{"compound": "half-Heusler ScPdBi (210) surface", "space_group": "F-43m", "method": "r²SCAN+rVV10", "surface energy γ [J m⁻²]": 1.40}
{"compound": "Y8ZrTi3Sn4O28", "space_group": "P2/m", "method": "r²SCANh", "net magnetic moment μ [μB/atom]": 0.00}
{"compound": "CuGePSe", "space_group": "R3m", "method": "r²SCAN", "bulk modulus B0 [GPa]": 78}
{"compound": "LaAlGe", "space_group": "I4_1md", "method": "r²SCAN+rVV10", "mean atomic volume [Å3/atom]": 23.3, "measured": "volume = 23.23 Å³/atom (diffraction)"}
{"compound": "Y3Pd2In3", "space_group": "Cmcm", "method": "r²SCAN", "modulus of elasticity in shear [GPa]": 23, "Young's modulus (Y) [GPa]": 62}
{"compound": "Cs2Te5", "space_group": "C2/m", "method": "r²SCAN", "ΔHf [eV atom⁻¹]": -0.69}
{"compound": "Sc2Co12Ge7", "space_group": "P-6", "method": "r²SCAN", "calculated Eg [eV]": 0.00}
{"compound": "Pb2CoWO6", "space_group": "C2/m", "method": "r²SCAN+rVV10", "ΔHf [eV atom⁻¹]": -1.75}